DFT results

Calculations on NaLiHg2Bi2 (space group P-3m1) with r2SCAN yield a computed band gap of 0.0 eV.
With r2SCAN, we obtain for orthorhombic YCoC2 (space group Amm2, no. 38) a computed band gap of 0.0 eV.
Calculations on alpha-SnSe (space group Pnma, no. 62) with HSE06 yield a computed band gap of 1.0 eV. Measurements on it find a band gap of 0.9 eV (approximate).
Calculations on monoclinic KB3O5 (space group C2, no. 5) with HSE06 yield a computed band gap of 7.2 eV.
With HSE06, we obtain for monoclinic LiSbS2 (space group P21/m, no. 11) a computed band gap of 1.0 eV.
With r2SCAN, we obtain for rhombohedral Sc2BiSb (space group R-3m, no. 166) a computed band gap of 0.0 eV.
Calculations on rhombohedral CaAgI3 (space group R-3c, no. 167) with HSE06 yield a computed band gap of 4.2 eV.
With HSE06, we obtain for monoclinic Na2CdGeO4 (space group Pc, no. 7) a computed band gap of 3.9 eV.
With HSE06, we obtain for cubic BaSrTi2O6 (space group Fm-3m, no. 225) a computed band gap of 3.3 eV. In experiments on Ba0.5Sr0.5TiO3 (alloy, Pm-3m), the optical gap is 3.96 eV (film).
With GW (G₀W₀@r2SCAN), we obtain for CdGeP2S6 (space group R3) a computed band gap of 3.0 eV.
With r2SCAN+rVV10, we obtain for GaTeI (space group Pmn21) a computed band gap of 1.8 eV.
With DD-r2SCANH with spin-orbit coupling, we obtain for monoclinic GaAl4Sb5O20 (space group C2/m, no. 12) a computed band gap of 5.0 eV.
Calculations on scheelite YNbO4 with HSE06 yield a computed band gap of 5.5 eV. In the lab, YNbO4 (C2/c) shows an optical gap of 4.4 eV (luminescence excitation spectrum).
Calculations on CsGaF4 (space group P4/mmm) with HSE06 yield a computed band gap of 7.8 eV.
Calculations on Y3RuTe2 (space group P-3m1) with r2SCAN yield a computed band gap of 0.0 eV.
Calculations on rhombohedral HgNiF6 (space group R-3, no. 148) with r2SCAN+U yield a computed band gap of 1.9 eV.
With HSE06, we obtain for cubic Cs2TlInF6 (space group Fm-3m, no. 225) a computed band gap of 5.5 eV.
With HSE06, we obtain for TlSbS2 (space group P21/m) a computed band gap of 1.4 eV. Experimentally, TlSbS2 (P-1) has a band gap of 1.67 eV (direct).
Calculations on tetragonal AgGaGeSe4 (space group I-4, no. 82) with TASK yield a computed band gap of 2.3 eV. In the lab, Ag0.5Ga0.5Ge0.5Se2 (alloy, I-42d) shows a band gap of 1.86 eV.
Calculations on trigonal WB2Se2S2 (space group P3m1, no. 156) with HSE06 yield a computed band gap of 2.0 eV.
With HSE06, we obtain for rhombohedral ZrSnN2 (space group R3m, no. 160) a computed band gap of 1.7 eV.
With r2SCANh, we obtain for tetragonal Be4P2Se (space group I-4m2, no. 119) a computed band gap of 1.8 eV.
Calculations on monoclinic BaTiO2F2 (space group Cc, no. 9) with GW (G₀W₀@r2SCAN) yield a computed band gap of 5.6 eV.
With DD-r2SCANH, we obtain for chalcopyrite MgSiN2 a computed band gap of 5.8 eV. As measured, MgSiN2 (wurtzite-type superstructure, orthorhombic, Pna21) has a band gap of 5.6 eV (powder, X-ray absorption and emission spectroscopy).